{"compound": "dicopper telluride", "space_group": "#12", "expt.": "Cu2Te (hexagonal): band gap 1.1 eV (300 K, direct, uncertain)", "method": "HSE06+D3(BJ)", "calculated band gap [eV]": 0.00}
{"compound": "Co2VW2Si4", "space_group": "#156", "method": "PBEsol", "density of states within about 0.2 eV of the Fermi level [states/eV per atom]": 0.317}
{"compound": "ordered Hf0.75Zr0.25O2", "space_group": "#9", "method": "PBEsol", "formation energy [eV/atom]": -3.57}
{"compound": "Cu3MoTi4", "space_group": "#123", "system": "uniaxial strain ∥ [100]: -2.4%", "method": "r²SCAN", "density of states within about 0.2 eV of the Fermi level [states/eV per atom]": 0.791, "spin polarisation near the Fermi level [%]": 2.94, "largest spin moment on one atom [μB]": 0.757, "energy relative to the unstrained cell [meV/atom]": 3.502, "uniaxial stress, positive in tension [GPa]": -2.705}
{"compound": "LiMnAs", "space_group": "P4/nmm", "expt.": "ordered moment 3.72 μB (tetragonal, antiferromagnetic, for Mn, 1.6 K, neutron powder diffraction)", "method": "rSCAN", "largest spin moment on one atom [μB]": 3.892}
{"compound": "In2Ag4Au3", "space_group": "#12", "method": "r²SCAN", "lowest optical phonon at the zone centre (negative if imaginary) [cm⁻¹]": 47.06}
{"compound": "beta-IrTi", "space_group": "#221", "system": "at 4 gigapascals", "expt.": "IrTi (P4/mmm) at ambient pressure: volume 14.74 Å³/atom (diffraction)", "method": "PBEsol", "volume [Å³/atom]": 14.4}
{"compound": "bismuth orthotantalate", "space_group": "#13", "method": "r²SCAN", "transverse speed of sound in a polycrystal [km/s]": 2.496, "elastic Debye temperature [K]": 349.8}
{"compound": "Ir12FeCo2", "space_group": "I4/m", "method": "PET-OMat-S (machine-learned potential)", "formation energy [eV/atom]": -0.02}
{"compound": "indium monoantimonide", "space_group": "#53", "system": "uniaxial strain ∥ [001]: -3%", "method": "v2-sregTM", "density of states within about 0.4 eV of the Fermi level [states/eV per atom]": 0.517}
{"compound": "MnTl2F6", "space_group": "#164", "method": "r²SCAN", "elastic Debye temperature [K]": 166.4}
{"compound": "ordered Cd0.25Zn0.75Se0.75Te0.25", "space_group": "#160", "method": "DD-RSH-CAM", "calculated band gap [eV]": 1.97}
{"compound": "ordered SnS1.5Se0.5", "space_group": "#156", "system": "+3% equibiaxial strain in (0001), other strain components zero", "method": "rev-vdW-DF2", "electron effective mass [m_e]": 0.38}
{"compound": "MnZnCr3AlSe8", "space_group": "R3m", "method": "PBEsol+DMFT", "largest lasting moment of a d shell in the paramagnet [μB]": 4.739, "largest instantaneous moment of a d shell [μB]": 4.768}
{"compound": "calcium metaniobate", "space_group": "#60", "expt.": "formation enthalpy -2664 kJ/mol (powder, 298.15 K)", "method": "PBEsol", "formation energy [eV/atom]": -2.98}
{"compound": "alpha-quartz germanium(IV) oxide", "space_group": "#152", "system": "uniaxial strain ∥ [0001]: -2%", "expt.": "unstrained GeO2 (P3121): volume 13.54 Å³/atom (298 K, diffraction)", "method": "r²SCAN", "volume [Å³/atom]": 13.5}
{"compound": "In3Au8Ag", "space_group": "#160", "method": "BLYP", "density of states within about 0.4 eV of the Fermi level [states/eV per atom]": 0.406}
{"compound": "Hf2GeSi2", "space_group": "#127", "method": "PET-OMat-S (machine-learned potential)", "lowest optical phonon at the zone centre (negative if imaginary) [cm⁻¹]": -76.80}
{"compound": "C9H11ClN2O", "space_group": "#2", "system": "at 2 gigapascals", "method": "r²SCAN+D4", "remark": "doubtful", "hole mass (harmonic mean over directions) [m_e]": 1.668}
{"compound": "Ga3Zn3Cu2", "space_group": "#155", "method": "SG4", "density of states within about 0.2 eV of the Fermi level [states/eV per atom]": 0.183}
{"compound": "ordered Si0.5Ge0.5SbSe3", "space_group": "#148", "system": "0% unlike-species pairs, R-3 ordering", "method": "HSE06+D3", "density [g/cm³]": 5.023, "mean distance to the nearest neighbour [Å]": 2.434, "lattice constant a [Å]": 6.717, "lattice constant c [Å]": 41.53}
{"compound": "CoPtNi2Si4", "space_group": "I4mm", "system": "+2.4% biaxial strain in the (001) plane, other dimensions held", "method": "HSE06", "density of states within about 0.2 eV of the Fermi level [states/eV per atom]": 0.199, "energy relative to the unstrained cell [meV/atom]": 17.54, "mean in-plane stress, positive in tension [GPa]": 9.443}
{"compound": "ordered SrTe0.75S0.25", "space_group": "#221", "system": "uniaxial strain ∥ [001]: +1%", "method": "PBEsol", "mean electronic relative permittivity": 5.910, "long-wavelength refractive index (mean over directions)": 2.431}
{"compound": "SnZr2HfTe8", "space_group": "#10", "method": "TM", "remark": "doubtful: it includes the strain energy of another functional's geometry", "formation energy [eV/atom]": -0.71}